Calculated properties

## S (Cmcm), external pressure of 4.5 GPa
HSE06+D3 results
unit-cell edge length a: 8.964 angstrom
length of lattice vector b: 4.829 angstrom
unit cell dimension c: 3.726 angstrom
theoretical density: 2.640 g/cm³
average nearest-neighbor distance ⟨dNN⟩: 1.854 angstrom
shortest S–X distance (X in the first shell): 1.854 angstrom
measured: S (S8 molecular solid, Fddd) at ambient pressure: density 2.07 g/cm³ (298 K)

## Re₂Ba₆N₆O (R3̄), (0001) plane strained biaxially by +1.6%
GGA-PBEsol results
unit-cell edge length a: 8.179 angstrom
unit cell dimension c: 16.88 angstrom
theoretical density: 6.603 g/cm³
average nearest-neighbor distance ⟨dNN⟩: 2.229 angstrom
shortest N–X distance (X in the first shell): 1.813 angstrom
largest N–ligand distance in the first coordination shell: 1.813 angstrom

## C₈H₂₀Cu₂I₂N₄S₄ (P1̄), (010) plane strained biaxially by +0.75%
HSE06+D3 results
unit-cell edge length a: 7.484 angstrom
length of lattice vector b: 8.017 angstrom
unit cell dimension c: 9.446 angstrom
theoretical density: 2.259 g/cm³
average nearest-neighbor distance ⟨dNN⟩: 1.286 angstrom
shortest N–X distance (X in the first shell): 1.007 angstrom
measured: C8H20Cu2I2N4S4 (P-1): a = 7.429, b = 8.076, c = 9.614 Å (single crystal, 296 K, single-crystal X-ray diffraction, on the paper's own axes)

## SnIn₅Ru₆ (Cmmm), (001) plane strained biaxially by -1%
r²SCAN results
unit-cell edge length a: 4.488 angstrom
length of lattice vector b: 13.47 angstrom
unit cell dimension c: 6.479 angstrom
theoretical density: 11.02 g/cm³
average nearest-neighbor distance ⟨dNN⟩: 2.747 angstrom
shortest Sn–X distance (X in the first shell): 2.735 angstrom

## layered perovskite Nb₂Sr₂O₇ (Cmc2₁), (001) plane strained biaxially by -4.5%
r²SCAN results
unit-cell edge length a: 3.786 angstrom
length of lattice vector b: 25.69 angstrom
unit cell dimension c: 6.064 angstrom
theoretical density: 5.327 g/cm³
average nearest-neighbor distance ⟨dNN⟩: 1.988 angstrom
shortest O–X distance (X in the first shell): 1.797 angstrom
measured: Nb2Sr2O7 (Cmc21): a = 3.933, b = 26.726, c = 5.683 Å (diffraction, on the paper's own axes); unstrained Nb2Sr2O7 (Cmc21): density 5.206 g/cm³ (from XRD lattice parameters)

## Cd4MnPd5 (P4/mmm), spins alternating (001) planes
GGA-PBEsol results
unit-cell edge length a: 2.998 angstrom
unit cell dimension c: 17.86 angstrom
theoretical density: 10.72 g/cm³
average nearest-neighbor distance ⟨dNN⟩: 2.751 angstrom

## Mn₂O₃ (R3̄), (0001) plane strained biaxially by -2%
r²SCAN results
unit-cell edge length a: 10.16 angstrom
unit cell dimension c: 26.01 angstrom
theoretical density: 5.413 g/cm³
average nearest-neighbor distance ⟨dNN⟩: 1.935 angstrom
shortest Mn–X distance (X in the first shell): 1.885 angstrom
largest Mn–ligand distance in the first coordination shell: 2.647 angstrom
measured: unstrained Mn2O3 (R-3): a = 10.304, c = 25.769 Å (diffraction); unstrained Mn2O3 (bixbyite, Tl2O3 type, Ia-3): density 5.032 g/cm³ (298 K, X-ray density)

## Ta₂SrO₆ (P3̄1m)
HSE results
unit-cell edge length a: 5.312 angstrom
unit cell dimension c: 5.344 angstrom
theoretical density: 6.937 g/cm³
average nearest-neighbor distance ⟨dNN⟩: 2.050 angstrom
shortest O–X distance (X in the first shell): 1.985 angstrom
largest O–ligand distance in the first coordination shell: 1.985 angstrom

## Hf5Pd (Cmmm), +1% uniaxial strain along [100]
r²SCAN results
unit-cell edge length a: 4.952 angstrom
length of lattice vector b: 15.15 angstrom
unit cell dimension c: 3.313 angstrom
theoretical density: 13.35 g/cm³
average nearest-neighbor distance ⟨dNN⟩: 2.894 angstrom
shortest Pd–X distance (X in the first shell): 2.780 angstrom

## SbOBr (P4/nmm), (001) plane strained biaxially by +4.5%
HSE06+D3 results
unit-cell edge length a: 3.945 angstrom
unit cell dimension c: 8.059 angstrom
theoretical density: 5.762 g/cm³
average nearest-neighbor distance ⟨dNN⟩: 2.573 angstrom
shortest Br–X distance (X in the first shell): 3.160 angstrom
largest Br–ligand distance in the first coordination shell: 3.284 angstrom

## SrKSb (P4/nmm)
HSE results
unit-cell edge length a: 5.627 angstrom
unit cell dimension c: 8.404 angstrom
theoretical density: 3.101 g/cm³
average nearest-neighbor distance ⟨dNN⟩: 3.369 angstrom

## orthorhombic IrSi, (001) plane strained biaxially by +1.5%
r²SCAN results
unit-cell edge length a: 5.628 angstrom
length of lattice vector b: 3.318 angstrom
unit cell dimension c: 6.186 angstrom
theoretical density: 12.67 g/cm³
average nearest-neighbor distance ⟨dNN⟩: 2.410 angstrom
shortest Ir–X distance (X in the first shell): 2.410 angstrom
measured: IrSi (Pnma): a = 5.558, b = 3.211, c = 6.273 Å (diffraction, on the paper's own axes); unstrained IrSi (Pnma): density 13.1 g/cm³

## BeCu2PbSe4 (Fmm2)
r²SCAN results
unit-cell edge length a: 8.021 angstrom
length of lattice vector b: 8.022 angstrom
unit cell dimension c: 11.09 angstrom
theoretical density: 6.137 g/cm³
average nearest-neighbor distance ⟨dNN⟩: 2.349 angstrom

## Mo₄Al₂Nb₃ (P3̄m1), uniaxially strained by -4.5% along [11̄00]
r²SCAN results
unit-cell edge length a: 4.407 angstrom
unit cell dimension c: 8.361 angstrom
theoretical density: 8.191 g/cm³
average nearest-neighbor distance ⟨dNN⟩: 2.636 angstrom
shortest Nb–X distance (X in the first shell): 2.586 angstrom
largest Nb–ligand distance in the first coordination shell: 3.259 angstrom

## Zr₅Ge₃ (P6₃/mcm)
r²SCAN results
unit-cell edge length a: 8.078 angstrom
unit cell dimension c: 5.619 angstrom
theoretical density: 7.050 g/cm³
average nearest-neighbor distance ⟨dNN⟩: 2.769 angstrom
shortest Zr–X distance (X in the first shell): 2.756 angstrom
largest Zr–ligand distance in the first coordination shell: 3.562 angstrom
measured: a = 8.029, c = 5.594 Å (D8_8), density 7.29 g/cm³ (Mn5Si3 type, x-ray density)

## BiScS₃ (P1̄)
r²SCAN results
unit-cell edge length a: 7.694 angstrom
length of lattice vector b: 7.861 angstrom
unit cell dimension c: 10.34 angstrom
theoretical density: 4.635 g/cm³
average nearest-neighbor distance ⟨dNN⟩: 2.583 angstrom

## Zr2HfCu3 (P4/mmm)
r²SCAN results
remark: doubtful: the cells may be in different spin or electronic states, so their differences needn't come from the stated change
unit-cell edge length a: 3.249 angstrom
unit cell dimension c: 9.697 angstrom
average nearest-neighbor distance at the 8-coordinate Hf site: 2.736 angstrom

## Zr2FeSi3 (P63/mmc)
r²SCAN results
unit-cell edge length a: 5.096 angstrom
unit cell dimension c: 7.738 angstrom
theoretical density: 6.154 g/cm³
average nearest-neighbor distance ⟨dNN⟩: 2.562 angstrom

## Zr2TaMn3 (P4/mmm), -0.8% uniaxial strain along [001]
GGA-PBEsol results
unit-cell edge length a: 3.103 angstrom
unit cell dimension c: 9.276 angstrom
theoretical density: 9.823 g/cm³
average nearest-neighbor distance ⟨dNN⟩: 2.661 angstrom
shortest Zr–X distance (X in the first shell): 2.695 angstrom
largest Zr–ligand distance in the first coordination shell: 2.731 angstrom

## HgCdOTe (P4̄)
r²SCAN results
unit-cell edge length a: 5.841 angstrom
unit cell dimension c: 11.53 angstrom
theoretical density: 7.710 g/cm³
average nearest-neighbor distance ⟨dNN⟩: 2.392 angstrom
shortest Cd–X distance (X in the first shell): 2.204 angstrom
largest Cd–ligand distance in the first coordination shell: 2.230 angstrom

## W₂Ca₆N₆O (R3̄), external pressure of 9 GPa
r²SCAN results
unit-cell edge length a: 7.211 angstrom
unit cell dimension c: 14.91 angstrom
theoretical density: 5.253 g/cm³
average nearest-neighbor distance ⟨dNN⟩: 2.079 angstrom
shortest W–X distance (X in the first shell): 1.840 angstrom
largest W–ligand distance in the first coordination shell: 1.840 angstrom

## GaCrInF₆ (C2)
HSE results
unit-cell edge length a: 5.652 angstrom
length of lattice vector b: 9.125 angstrom
unit cell dimension c: 6.014 angstrom
theoretical density: 3.754 g/cm³
conventional-cell β: 91.17 degrees

## HfSe₃ (Cmcm), external pressure of 1 GPa
r2SCAN+D3(BJ) results
unit-cell edge length a: 5.351 angstrom
unit cell dimension c: 3.701 angstrom
theoretical density: 7.429 g/cm³
average nearest-neighbor distance ⟨dNN⟩: 2.528 angstrom
average nearest-neighbor distance at the 8-coordinate Hf site: 2.744 angstrom

## TiAl₂BaO₆ (P2₁/c), external pressure of 2.5 GPa
r²SCAN results
unit-cell edge length a: 5.305 angstrom
length of lattice vector b: 5.108 angstrom
unit cell dimension c: 10.18 angstrom
theoretical density: 4.509 g/cm³
average nearest-neighbor distance ⟨dNN⟩: 1.851 angstrom
average nearest-neighbor distance at the 6-coordinate Ti site: 1.995 angstrom

## Cd₄Se₂STe (Cm)
r²SCAN results
unit-cell edge length a: 16.15 angstrom
length of lattice vector b: 4.375 angstrom
unit cell dimension c: 7.559 angstrom
theoretical density: 5.398 g/cm³
average nearest-neighbor distance ⟨dNN⟩: 2.629 angstrom

## Ga₃N₂As (R32)
r2SCAN+rVV10 results
unit-cell edge length a: 5.573 angstrom
unit cell dimension c: 27.34 angstrom
theoretical density: 4.229 g/cm³
average nearest-neighbor distance ⟨dNN⟩: 1.934 angstrom

## Al₃NiCoIrZr₃ (P6̄)
r²SCAN results
unit-cell edge length a: 7.005 angstrom
unit cell dimension c: 3.432 angstrom
theoretical density: 7.565 g/cm³
average nearest-neighbor distance ⟨dNN⟩: 2.568 angstrom
shortest Zr–X distance (X in the first shell): 2.671 angstrom
largest Zr–ligand distance in the first coordination shell: 3.069 angstrom

## PbSrTeO₆ (P312)
r²SCAN results
unit-cell edge length a: 5.465 angstrom
unit cell dimension c: 5.317 angstrom
theoretical density: 6.260 g/cm³
average nearest-neighbor distance ⟨dNN⟩: 2.033 angstrom

## wurtzite-derived BeSiN₂
HSE results
unit-cell edge length a: 4.961 angstrom
length of lattice vector b: 5.729 angstrom
unit cell dimension c: 4.660 angstrom
theoretical density: 3.266 g/cm³
average nearest-neighbor distance ⟨dNN⟩: 1.739 angstrom
shortest Si–X distance (X in the first shell): 1.731 angstrom
measured: a = 2.869, c = 4.668 Å (mean value; basic cell, superstructure ignored, on the paper's own axes), density 3.24 g/cm³ (298 K, X-ray)

## ZnCr (P4/nmm), spin-parallel state
GGA-PBEsol results
unit-cell edge length a: 2.924 angstrom
unit cell dimension c: 5.843 angstrom
theoretical density: 7.803 g/cm³
average nearest-neighbor distance ⟨dNN⟩: 2.437 angstrom

## Ga₂AgRh₄Fe (P4/mmm)
GGA-PBEsol results
unit-cell edge length a: 4.212 angstrom
unit cell dimension c: 6.195 angstrom
theoretical density: 10.80 g/cm³
average nearest-neighbor distance ⟨dNN⟩: 2.588 angstrom

## MnRuFeAl (F-43m)
GGA-PBEsol results
remark: not the ground state
unit-cell edge length a: 5.771 angstrom
theoretical density: 8.252 g/cm³
average nearest-neighbor distance ⟨dNN⟩: 2.499 angstrom